[hybrid DFT (HSE06)] Sr2TiRuO6 (#123) (remark: doubtful: a missing or small moment may come from starting with too little spin, or none): volume = 11.8 Å³ per atom
[DFT-PBEsol] ZnIn2SnSb4 (#121): volume = 32.9 Å³ per atom
[PET-OMAD-S (machine-learned potential)] WO3 (P4/nmm): volume = 13.9 Å³ per atom; vs lab value: volume = 13.83 Å³/atom (diffraction)
[DFT (r2SCAN)] Cd5ZnS2Se4 (#157): volume = 26.6 Å³ per atom
[DFT-PBEsol] B2PAs (#122): volume = 12.5 Å³ per atom
[mBEEF] Hg3SeTe2 (#8): volume = 33.0 Å³ per atom
[PET-OMAD-S (machine-learned potential)] ScBiS2 (C2/c): volume = 23.8 Å³ per atom
[Hartree-Fock] NaAg3ZrSe4 (#215): volume = 35.1 Å³ per atom
[PET-OMAD-S (machine-learned potential)] Zr2V3Ir (P63/mmc): volume = 15.9 Å³ per atom
[DFT-PBEsol] Y3Sc5C2N2S4 (Cm): volume = 15.7 Å³ per atom
[DFT (r2SCAN)] Sc2IrAg (#225): volume = 18.0 Å³ per atom
[DFT (r2SCAN)] Ga4N3P (#160): volume = 13.3 Å³ per atom
[optB88-vdW] Au2ClF3 (#5): volume = 17.8 Å³ per atom
[PET-OMat-S (machine-learned potential)] FeCo6Ni5 (#71): volume = 10.9 Å³ per atom
[PET-OMat-S (machine-learned potential)] zircon-type ytterbium vanadate: volume = 13.2 Å³ per atom; vs lab value: volume = 12.87 Å³/atom (diffraction)
[rev-vdW-DF2] TaVMo2S6Se2 (#6): volume = 18.5 Å³ per atom